First-principles data

Crystal & Symmetry & System & Theory & Remark & Result & expt. \\
\hline
tungsten(VI) sulfide & #221 & - & rSCAN & - & density of states within about 0.2 eV of the Fermi energy 0.624 states/eV per atom; average band velocity magnitude at E_F 5.428 10⁵ m/s & - \\
gamma-titanium monoaluminide & #123 & - & r²SCAN & - & density of states within about 0.2 eV of the Fermi energy 0.793 states/eV per atom; average band velocity magnitude at E_F 4.092 10⁵ m/s; G_VRH 77.12 GPa; polycrystalline Young's modulus (Hill) 191.0 GPa; VRH Poisson's ratio 0.238; longitudinal acoustic velocity (polycrystalline average) 7.614 km/s & TiAl (γ, P4/mmm): shear modulus = 75.7 GPa (298 K), Young's modulus = 175 GPa, Poisson's ratio = 0.238 \\
Ti2NP & #166 & - & PBE & - & density of states within about 0.2 eV of the Fermi energy 0.395 states/eV per atom; average band velocity magnitude at E_F 2.835 10⁵ m/s & - \\
Heusler Ni2MnSn & Fm-3m & - & r²SCAN & - & density of states within about 0.2 eV of the Fermi energy 0.520 states/eV per atom; average band velocity magnitude at E_F 5.694 10⁵ m/s; spin polarization P close to the Fermi level -25.02 %; largest local spin magnetic moment μ_spin 3.888 Bohr magnetons & - \\
W2TiN3 & #187 & - & r²SCAN & - & density of states within about 0.2 eV of the Fermi energy 0.358 states/eV per atom & - \\
In4C3N & #221 & - & LDA & - & density of states within about 0.2 eV of the Fermi energy 0.541 states/eV per atom & - \\
TiWRuAl2 & #107 & - & PBEsol & - & density of states within about 0.2 eV of the Fermi energy 0.727 states/eV per atom & - \\
PbSiGe2 & #115 & +1% [110] uniaxial strain, lateral dimensions fixed & PW91 & doubtful & density of states within about 0.2 eV of the Fermi energy 0.082 states/eV per atom & - \\
Hf2TiNb2N5 & Immm & +2.25% biaxial strain in the (010) plane, other dimensions held & LDA (VWN) & - & density of states within about 0.2 eV of the Fermi energy 0.445 states/eV per atom & - \\
praseodymium cuprate & #139 & - & revTPSS & - & density of states within about 0.2 eV of the Fermi energy 1.027 states/eV per atom; spin polarization P close to the Fermi level 92.74 %; largest local spin magnetic moment μ_spin 1.701 Bohr magnetons & ordered moment = 0.4 μB (for Cu, at a low temperature, by neutron scattering) \\
AuCuSn2 & #164 & -3.6% [0001] uniaxial strain, lateral dimensions fixed & RPBE & - & density of states within about 0.2 eV of the Fermi energy 0.302 states/eV per atom; average band velocity magnitude at E_F 11.76 10⁵ m/s & - \\
TaTi4C5 & #166 & uniaxial strain ε = +3% along [0001] & PBEsol & - & density of states within about 0.2 eV of the Fermi energy 0.237 states/eV per atom; ΔE vs. the undeformed cell 12.73 meV/atom; applied uniaxial stress (σ > 0 for tension) 13.53 GPa & - \\
Ti2MoPtSi4 & #6 & under 16 GPa & PBEsol & - & density of states within about 0.2 eV of the Fermi energy 0.603 states/eV per atom & - \\
hexagonal gallium monotelluride & #194 & - & LDA & - & density of states within about 0.2 eV of the Fermi energy 0.026 states/eV per atom & - \\
B2 ErZn & Pm-3m & -2% uniaxial strain along [110] & PBEsol & - & density of states within about 0.2 eV of the Fermi energy 2.329 states/eV per atom; average band velocity magnitude at E_F 1.232 10⁵ m/s; spin polarization P close to the Fermi level -74.97 %; largest local spin magnetic moment μ_spin 2.439 Bohr magnetons; ΔE vs. the undeformed cell 2.538 meV/atom; applied uniaxial stress (σ > 0 for tension) -1.897 GPa & - \\
Re2Cr & #164 & - & r²SCAN & - & density of states within about 0.2 eV of the Fermi energy 0.946 states/eV per atom; average band velocity magnitude at E_F 4.580 10⁵ m/s & - \\
L12 PdAu3 & #221 & - & PBE & - & density of states within about 0.2 eV of the Fermi energy 0.363 states/eV per atom; average band velocity magnitude at E_F 8.665 10⁵ m/s; G_VRH 22.03 GPa; polycrystalline Young's modulus (Hill) 62.88 GPa; C11 154.8 GPa; C12 137.5 GPa & - \\
TaMoS3Se & #156 & uniaxial strain ε = +1% along [1-100] & RPBE & - & density of states within about 0.2 eV of the Fermi energy 0.418 states/eV per atom & - \\
VPtS2Se2 & #12 & +3% [001] uniaxial strain, lateral dimensions fixed & PBE+D3(BJ) & - & density of states within about 0.2 eV of the Fermi energy 0.396 states/eV per atom; spin polarization P close to the Fermi level 62.23 %; largest local spin magnetic moment μ_spin 1.139 Bohr magnetons; ΔE vs. the undeformed cell 6.904 meV/atom; applied uniaxial stress (σ > 0 for tension) 3.794 GPa & - \\
ScIn2P2Bi & #187 & - & r²SCAN+rVV10 & - & density of states within about 0.2 eV of the Fermi energy 0.556 states/eV per atom & - \\
Ti & Fm-3m & - & r²SCAN & - & density of states within about 0.2 eV of the Fermi energy 1.516 states/eV per atom & - \\
PtIrGeSi & #99 & - & r²SCAN & - & density of states within about 0.2 eV of the Fermi energy 0.346 states/eV per atom; average band velocity magnitude at E_F 5.680 10⁵ m/s & - \\
TaTi3Si4 & #6 & - & PBE & - & density of states within about 0.2 eV of the Fermi energy 0.476 states/eV per atom & - \\
Mn3PtRu2Sb3 & #156 & - & PBE & - & density of states within about 0.2 eV of the Fermi energy 0.660 states/eV per atom; spin polarization P close to the Fermi level -3.17 %; largest local spin magnetic moment μ_spin 3.477 Bohr magnetons & - \\
CoNiSi4 & #166 & ε_biax = +1% in the (0001) plane & PBEsol & - & density of states within about 0.2 eV of the Fermi energy 0.187 states/eV per atom; ΔE vs. the undeformed cell 2.652 meV/atom & - \\
Ag6AlBi & #25 & +1.5% [010] uniaxial strain, lateral dimensions fixed & r²SCAN & - & density of states within about 0.2 eV of the Fermi energy 0.276 states/eV per atom & - \\
thallium monoselenide & #194 & - & rSCAN & - & density of states within about 0.2 eV of the Fermi energy 0.501 states/eV per atom; average band velocity magnitude at E_F 5.768 10⁵ m/s & - \\
HfNbCN & #156 & - & r²SCAN & - & density of states within about 0.2 eV of the Fermi energy 0.576 states/eV per atom; average band velocity magnitude at E_F 3.019 10⁵ m/s & - \\
Pt3IrAl4 & R3 & - & PBE & - & density of states within about 0.2 eV of the Fermi energy 0.450 states/eV per atom & - \\
Fe2CoNi & P4/mmm & - & revTPSS & - & density of states within about 0.2 eV of the Fermi energy 0.919 states/eV per atom; average band velocity magnitude at E_F 3.313 10⁵ m/s; spin polarization P close to the Fermi level -54.79 %; largest local spin magnetic moment μ_spin 2.538 Bohr magnetons & - \\
SnV2CGe2 & P3m1 & - & LDA & - & density of states within about 0.2 eV of the Fermi energy 0.756 states/eV per atom & - \\
Sc2PCl & #69 & under 3 GPa & WC & - & density of states within about 0.2 eV of the Fermi energy 0.681 states/eV per atom & - \\